chalcopyrite MgSiAs2, (110)-oriented surface, 8.4 Å film
functional: HSE06@PBE
theoretical band-gap energy: 1.53 eV
experiment: bulk MgSiAs2 (I-42d): band gap = 1.83 eV